{"formula": "Ca₃CdO₄", "sg": "Imm2, orthorhombic", "xc": "r²SCAN", "net spin moment [μ_B/atom]": 0.00}
{"formula": "Cs₄P₂Zn", "sg": "R3̄m, rhombohedral", "xc": "derived from AMSET without the carriers' screening of phonons (r2SCAN's bands fitted to HSE06's, with spin-orbit coupling), and from the phonons' Boltzmann equation (r2SCAN+U)", "maximum p-type thermoelectric figure of merit at 600 K (κL scaled from 300 K)": 0.2671}
{"formula": "MoSn₂", "sg": "I4/mmm, tetragonal", "xc": "r2SCAN, from the Fermi surface", "mean plasma energy ħω_p [eV]": 1.24}
{"formula": "N₈Sc₃Ti₅", "sg": "R3̄m, rhombohedral", "xc": "r²SCAN", "line resistivity at 8 nm linewidth and 300 K (square cross-section, r2SCAN) [μΩ·cm]": 36.1}
{"formula": "GeO₆Si₂", "sg": "C2/c, monoclinic", "xc": "an optimally tuned hybrid (PBE-based)", "optimally tuned αSR [%]": 35.8, "WF spread Ω for the orbital used to tune the hybrid [Å²]": 1.36}
{"formula": "wurtzite GaAs", "sg": "P63mc", "xc": "r2SCAN+rVV10", "V/N [Å³ per atom]": 22.5, "lab value": "GaAs (F-43m): volume = 22.59 Å³/atom (diffraction)"}
{"formula": "BRh₁₅Sc₅", "sg": "P4/mmm, tetragonal", "xc": "linear response in r2SCAN", "electron-phonon mass enhancement parameter λ": 0.48}
{"formula": "BaMgF₄ (barium magnesium fluoride)", "sg": "Cmc2₁, orthorhombic", "xc": "r²SCAN", "net spin moment [μ_B/atom]": 0.00}
{"formula": "Li₂Si₂O₅ (lithium disilicate)", "sg": "Ccc2, orthorhombic", "xc": "full matrix elements in PBEsol, on HSE06's bands", "μe from full e–ph matrix elements [cm² V⁻¹ s⁻¹]": 92}
{"formula": "CoLaN₃", "sg": "C2/m, monoclinic", "xc": "HSE", "BTE-calculated a-axis lattice thermal conductivity κL at T = 300 K at the HSE06 level [W/(m·K)]": 3.36, "b-axis lattice thermal conductivity at 300 K (HSE06, phonon BTE) [W/(m·K)]": 1.88, "κL along c at 300 K (HSE06, phonon BTE) [W/(m·K)]": 1.95, "κ-weighted median phonon MFP (HSE06, BTE, 300 K) [nm]": 19.6, "HSE06-BTE average κ_lat at 300 K with no isotope scattering [W/(m·K)]": 2.41, "4-phonon scattering normalised by total scattering for heat-transporting modes at 300 K (phonon Boltzmann equation, HSE06 hybrid DFT) [%]": 25.0}
{"formula": "orthorhombic magnesium silicon nitride", "sg": "Pna2₁, orthorhombic", "xc": "GGA-PBEsol", "bulk modulus [GPa]": 178, "lab value": "bulk modulus = 184 GPa (powder)"}
{"formula": "Al4AsP3", "sg": "P-43m", "xc": "HSE", "calculated band gap [eV]": 1.96}
{"formula": "Pt2ZrIn", "sg": "Fm-3m", "xc": "r²SCAN", "net spin moment [μ_B/atom]": 0.00}
{"formula": "B₄YZr", "sg": "P6/mmm, hexagonal", "xc": "r2SCAN, from the optical spectrum", "Drude plasma frequency [eV]": 5.24}
{"formula": "Li4CdIn3", "sg": "P-4m2", "xc": "r2SCAN+rVV10", "net spin moment [μ_B/atom]": 0.00}
{"formula": "pyrite-type MgSe2", "sg": "Pa-3", "xc": "r²SCAN", "V/N [Å³ per atom]": 22.5}
{"formula": "Nb4BeC2", "sg": "P-3m1", "xc": "r²SCAN", "theoretical density [g cm⁻³]": 7.23, "energy above the convex hull of competing phases [meV per atom]": 173, "crystal binding energy relative to isolated atoms [eV/atom]": 6.75, "N(EF) [per eV per atom]": 0.34}
{"formula": "ScO (scandium monoxide)", "sg": "Pmmn, orthorhombic", "xc": "Meep, on r2SCAN", "photomask dense-line image contrast [%]": 100, "mask ΔBF between two pitches [nm]": 15.1}
{"formula": "AgRhY₂", "sg": "P4/mmm, tetragonal", "xc": "r2SCAN+rVV10", "net spin moment [μ_B/atom]": 0.00}
{"formula": "langasite-type Al₃O₁₄Si₂Sr₃Ta", "xc": "HSE", "calculated smallest direct band-gap energy Eg,dir [eV]": 6.47, "calculated band gap with SOC [eV]": 6.39, "theoretical density [g cm⁻³]": 4.54, "energy above the convex hull of competing phases [meV per atom]": -9}
{"formula": "La2SnSi2", "sg": "P4/mbm", "xc": "r2SCAN+rVV10", "bulk modulus [GPa]": 68}
{"formula": "MgZrAg", "sg": "P4/nmm", "xc": "r²SCAN", "bulk modulus [GPa]": 74}
{"formula": "CaPRh", "sg": "P2₁3, cubic", "xc": "r²SCAN", "rigidity modulus [GPa]": 21, "Young's modulus E [GPa]": 60}
{"formula": "Fe₃Si (triiron silicide)", "sg": "P4/mmm, tetragonal", "case": "(101) surface plane", "xc": "r²SCAN", "WF [eV]": 4.05}